Compound  Symmetry  Case  Theory  Remark  Result  observed
MgBr₂  -  freestanding sheet  AM05  -  electron affinity 2.20 eV  -
SnNb₃Se₂S₆  -  freestanding sheet, biaxial strain ε∥ = +6%  DFT-PBE  -  work function 5.51 eV  -
CsNaPdI2Br4  I-4m2  at 6 GPa  DFT-r2SCAN  -  lattice constant a 7.708 Å; lattice constant c 8.535 Å; density 5.473 g/cm³; mean distance to the nearest neighbour 2.726 Å; shortest distance from Na to its first shell of neighbours 3.472 Å; longest distance from Na to its first shell of neighbours 3.472 Å  -
ZnCdCa₂O₄  Pmm2  -  MACE-MPA-0 (machine-learned potential)  -  volume 13.0 Å³/atom  -
AgBiCl4  -  sheet, +4% uniaxial strain along a shortest lattice vector, other dimensions held  DFT-PBE  doubtful  hole mass (harmonic mean over directions) 1.700 m_e  -
Al₈Te₂Se₃S₃  Cm  (100) biaxial strain, ε = -2.25%  r²SCAN+D3(BJ)  -  volume 24.5 Å³/atom  -
TiCu₂Pt  F4̄3m  -  DFT-PBEsol  -  theoretical band gap 0.00 eV  -
MoN  P6₃/mmc  (0001) biaxial strain, ε = -1.6%  DFT-r2SCAN  -  lowest optical phonon at the zone centre (negative if imaginary) 116.8 cm⁻¹  -
Li2Pt7Pd7  C2  +1.5% biaxial strain in the (001) plane  DFT-PBEsol  -  longest distance from Pd to its first shell of neighbours 2.778 Å; strain normal to the (001) plane -1.223 %  -
4H-ZnS  P6₃mc  (0001) biaxial strain, ε = -0.8%  DFT-PBEsol  -  lowest optical phonon at the zone centre (negative if imaginary) 47.26 cm⁻¹  -
MoTiSe₄  P3̄m1  -  rev-vdW-DF2  -  energy of formation -0.79 eV/atom  -
rutile VO2  P42/mnm  +2.4% biaxial strain in the (110) plane  PBE+rVV10L  -  density of states within about 0.2 eV of the Fermi level 0.545 states/eV per atom; spin polarisation near the Fermi level 98.24 %; largest spin moment on one atom 1.091 μB  -
Ge2BiSbTe5  Cm  -1.5% biaxial strain in the (001) plane  PET-MAD-S 1.6 (machine-learned potential)  -  energy relative to the unstrained cell 4.901 meV/atom; mean in-plane stress, positive in tension -1.200 GPa  -
MgCl₂  Pnnm  -  DFT-PBEsol  -  lowest optical phonon at the zone centre (negative if imaginary) 57.32 cm⁻¹; mean electronic relative permittivity 3.122; long-wavelength refractive index (mean over directions) 1.767  MgCl2 (chloromagnesite): refractive index = 1.675 (at 589 nm, single tabulated index)
NaCsF₂  P4/mmm  -  DFT-PBE  -  lowest optical phonon at the zone centre (negative if imaginary) -163.5 cm⁻¹; mean electronic relative permittivity 2.123  -
NiFe  P3m1  using the RuNi cell parameters  DFT-PBEsol  -  net moment 1.69 μB/atom  unstrained NiFe (alloy, Fm-3m): saturation moment per atom = 1.64 μB (magnetic induction)
CoFeMn₂  P4/mmm  [001] axis strained uniaxially by +1%  LDA (VWN)  -  net moment 1.71 μB/atom  -
SnCuAg₂  Pmm2  -  PW91  -  density of states within about 0.2 eV of the Fermi level 0.260 states/eV per atom  -
NbSTe  F4̄3m  -  DFT-PBE  -  density of states within about 0.4 eV of the Fermi level 0.673 states/eV per atom  -
MoWSSe₃  P3m1  -  DFT-HSE06  -  theoretical smallest direct gap 2.037 eV  -
SnGe₉Si₆  P3m1  -  DFT (LDA)  doubtful: it includes the strain energy of another functional's geometry  energy of formation 0.06 eV/atom  -
GaBP2  R3m  +1% uniaxial strain along [0001]  DFT-PBEsol  without LO-TO splitting  top optical phonon 710 cm-1  -
L11 NiCu  R-3m  -  EAM (force field)  -  volume 11.3 Å³/atom  -
Zn₂SSe  P3m1  (0001) biaxial strain, ε = -1.6%  PET-OMat-S (machine-learned potential)  -  energy relative to the unstrained cell 4.643 meV/atom; mean in-plane stress, positive in tension -2.167 GPa  -